DFT (PBEsol) gives Li$_{3}$SbTe$_{4}$ (#221) (remark: doubtful) a D(E) averaged from about 0.2 eV below to about 0.2 eV above E$_{F}$ of 0.582 states/eV per atom. DFT (PBE) gives a two-dimensional (2D) nanosheet of Ge4SSeTe2 (+2% biaxial strain in its plane) a conduction-band effective mass of 0.23 m_e. PBE+U predicts that Ag$_{2}$Cr$_{3}$TaO$_{8}$ (#186) has a volume per atom of 12.1 Å³/atom. r2SCAN meta-GGA gives HfSnTi$_{2}$O$_{8}$ (#3) a volume per atom of 12.7 Å³/atom. MACE-MPA-0 (machine-learned potential) gives rock-salt InN (Fm-3m) (on the lattice of HfN) a B$_{0}$ of 305 GPa. In the lab, unstrained InN (Fm-3m) shows a bulk modulus of 170 GPa. DFT-LDA predicts that Pb$_{2}$ZrGeN$_{4}$ (#8) (-3% biaxial (100) strain at constant perpendicular cell length) has a conduction-band effective mass of 0.43 m_e. optB88-vdW predicts that In3GaTe4 (I422) (-1.6% uniaxial strain along [001]) has an E$_{strained}$ − E$_{unstrained}$ of 1.305 meV per atom and an applied uniaxial stress (σ > 0 for tension) of -0.789 GPa. DFT (PBE) predicts that Ba$_{2}$SrTi$_{3}$O$_{9}$ (#6) (+1.6% biaxial (001) strain at constant perpendicular cell length) has an E$_{strained}$ − E$_{unstrained}$ of 4.970 meV per atom and a mean in-plane stress σ$_{∥}$ (positive = tensile) of 3.929 GPa. WC predicts that ordered Sn$_{0.25}$Si$_{0.75}$Se$_{2}$ (#81) (remark: doubtful) has a direction-averaged hole mass m$_{h}$ (harmonic mean) of 0.473 m_e. PET-MAD-S 1.6 (machine-learned potential) gives Sn$_{2}$Si$_{5}$C$_{2}$Ge$_{5}$ (#160) a volume per atom of 19.8 Å³/atom. WC predicts that In$_{2}$GaP$_{3}$ (#8) (Cm atomic arrangement) has a direction-averaged hole mass m$_{h}$ (harmonic mean) of 0.162 m_e. HSE06@PBE predicts that a 2D sheet of ordered Mg$_{0.5}$Cd$_{0.5}$Cl$_{2}$ (-1% in-plane uniaxial strain perpendicular to the shortest lattice vector) has a theoretical E$_{gap}$ of 5.80 eV. r2SCAN meta-GGA predicts that Sr$_{2}$HfCrO$_{6}$ (#12) has a net spin moment of 0.20 μ_B/atom. r2SCAN meta-GGA predicts that Tl$_{3}$SbS$_{3}$ (#160) has a static relative permittivity of 20.6. DFT (PBEsol) predicts that Bi4O4TeSe (Cmmm) (+2% uniaxial strain along [010]) has a volume per atom of 19.3 Å³/atom. DFT (PBEsol) predicts that L10 NiFe (uniaxial ε_[001] = +1.6%, ε$_{⊥}$ = 0) has a D(E) averaged from about 0.2 eV below to about 0.2 eV above E$_{F}$ of 0.645 states/eV per atom, an average v$_{F}$ of 4.562 10⁵ m/s, a spin polarization ratio near the Fermi energy of -33.32 %, a largest single-site spin moment (m$_{max}$) of 2.553 μ_B and an applied uniaxial stress (σ > 0 for tension) of 5.213 GPa. When unstrained Fe0.5Ni0.5 (alloy, Fm-3m) is measured, the ordered moment is 2.54 μB (single crystal, for Fe, 300 K, disordered, neutron scattering). WC gives Ni (Im-3m) a D(E) averaged from about 0.2 eV below to about 0.2 eV above E$_{F}$ of 1.832 states/eV per atom and an average v$_{F}$ of 2.913 10⁵ m/s. DFT (PBEsol) gives TiPdPt$_{2}$Si$_{3}$Ge (#6) a D(E) averaged from about 0.2 eV below to about 0.2 eV above E$_{F}$ of 0.521 states/eV per atom. DFT (PBE) gives Ag$_{5}$CuIn$_{2}$ (#25) (uniaxial ε_[010] = +3%, ε$_{⊥}$ = 0) a mean nearest-neighbor separation of 2.934 Å, a shortest In–neighbor distance in the first coordination shell of 2.914 Å and a longest In bond length in the first coordination shell of 3.047 Å. Stillinger-Weber (force field) gives CdHgS2 (P3m1) (on the lattice of CdHgSe2) an elastic stiffness c44 of 26.52 GPa, a Poisson's ratio (Voigt–Reuss–Hill average) of 0.236, a polycrystalline longitudinal sound velocity of 3.882 km/s, a polycrystalline transverse sound velocity of 2.281 km/s and a Debye temperature from elastic constants of 248.2 K. DFT (PBEsol) predicts that a 2D sheet of GeInSbTe$_{4}$ (remark: doubtful) has an EA of 5.06 eV. DFT-LDA predicts that β-InGaO$_{3}$ (under biaxial strain of -0.8% in the (001) plane) has a conduction-band effective mass of 0.20 m_e. r2SCAN meta-GGA predicts that 2H-AlN (under uniaxial strain of -1.6% in the [0001] direction) has a conduction-band effective mass of 0.31 m_e. HSE06 hybrid DFT predicts that ReTe$_{2}$ (#205) has a largest single-site spin moment (m$_{max}$) of 0.861 μ_B. DFT (PBEsol) gives FePtPdNi (#47) (under uniaxial strain of +1% in the [001] direction) a D(E) averaged from about 0.2 eV below to about 0.2 eV above E$_{F}$ of 0.821 states/eV per atom, an average v$_{F}$ of 3.067 10⁵ m/s, a spin polarization ratio near the Fermi energy of -57.59 % and a largest single-site spin moment (m$_{max}$) of 3.282 μ_B. AM05 gives A15 Nb$_{3}$Al (#223) (under biaxial strain of +1% in the (110) plane) (remark: doubtful) an E$_{strained}$ − E$_{unstrained}$ of -1.654 meV per atom. PBE+U predicts that Hf$_{2}$TiVO$_{8}$ (#8) (under uniaxial strain of -2.25% in the [001] direction) has a largest single-site spin moment (m$_{max}$) of 1.055 μ_B. DFT-LDA predicts that α-FePO4 (P3121) (remark: not the ground state) has a largest single-site spin moment (m$_{max}$) of 3.919 μ_B. In experiments on FePO4 (Pnma), the ordered moment is 4.15 μB (for Fe, at 2 K, by neutron diffraction, on a powder). PET-OMat-S (machine-learned potential) predicts that NaCs3H4 (Pmmm) has a lowest zone-centre optic mode frequency (negative when imaginary) of -324.9 cm^-1. DFT (PBEsol) predicts that 6H-SiC (initialized in form 2 of P63mc) has a total energy with respect to the P63mc structure (form 1) of -0.03 meV per atom. GFN1-xTB (tight binding) predicts that ordered W$_{0.25}$Mo$_{0.75}$S$_{2}$ (#25) (remark: doubtful: it relaxed to a cell whose proportions differ from the given one's by over 8%) has a lowest zone-centre optic mode frequency (negative when imaginary) of 21.69 cm^-1. MACE-MPA-0 (machine-learned potential) gives Ag3PO4 (P-43n) a lowest zone-centre optic mode frequency (negative when imaginary) of -37.15 cm^-1.